Calculated properties

AlCo2Si2 (space group P-3m1), Ni substitutional on Co, 1 in 18; optB86b-vdW (remark: doubtful: it includes the strain energy of another functional's geometry); energy of substitution 0.02 eV
Y3Sc5S8 (space group R-3m), In substituting for Sc (site 1 of 3), 1 in 10; DFT-r2SCAN; density of electronic states g(E) within roughly 0.4 eV on either side of the Fermi level 0.464 states/eV per atom
In5P2As3 (space group C2); PET-MAD-S 1.6 (machine-learned potential); isotropic shear modulus μ (Hill approximation) 26.30 GPa; Young's modulus (Voigt–Reuss–Hill average) 68.72 GPa; isotropic Poisson ratio (VRH) 0.307; H_V (empirical estimate) 3.971 GPa; longitudinal sound velocity v_l (polycrystalline) 4.243 km/s; v_t (polycrystal) 2.241 km/s
Mg2C3 (space group Pnnm), (001)-oriented surface, 9.3 Å film; SCAN (remark: doubtful: it includes the strain energy of another functional's geometry); surface energy 1.16 J/m2
Al8Ru3FeTi4 (space group P-43m); MACE-MPA-0+D3(BJ) (machine-learned potential); heat of formation -0.48 eV per atom
Ti2LaBa2O7 (space group I4/mmm), neutral C interstitial defect, 24-atom cell, from the pure elements; DFT-HSE06 (remark: doubtful: it includes the strain energy of another functional's geometry); ΔE_f 2.90 eV
Ti4CdCu (space group Cmmm); DFT-PBEsol; density of electronic states g(E) within roughly 0.4 eV on either side of the Fermi level 0.925 states/eV per atom
Rb2AgPS4 (space group P-1); HSEsol; calculated lowest direct band-gap energy E_dir 3.393 eV [experiment: band gap = 2.6 eV (298 K, diffuse reflectance)]